Calculated properties

hybrid DFT (HSE06) gives Ba3SiO in P63/m, no. 176 a mean atomic volume of 31 A^3/atom. r2SCAN+rVV10 gives BaI2 in Fm-3m, no. 225 a mean atomic volume of 47 A^3/atom. Experiment gives BaI2 (Pnma) a volume of 42.18 Å³/atom (diffraction). DFT (r2SCAN) gives RbMoO2N in Cm, no. 8 a mean atomic volume of 16 A^3/atom. DFT (r2SCAN) gives RaIF in P4/nmm, no. 129 a mean atomic volume of 31 A^3/atom. r2SCAN+rVV10 predicts that RbSrI3 in R-3, no. 148 has a mean atomic volume of 50 A^3/atom. DFT-PBEsol gives BaPt2Al2 in P4/nmm, no. 129 a mean atomic volume of 20 A^3/atom. r2SCAN+rVV10 predicts that YHF in R-3m, no. 166 has a mean atomic volume of 12 A^3/atom. DFT (r2SCAN) gives Ni3Si7P10 in C222, no. 21 a mean atomic volume of 17 A^3/atom.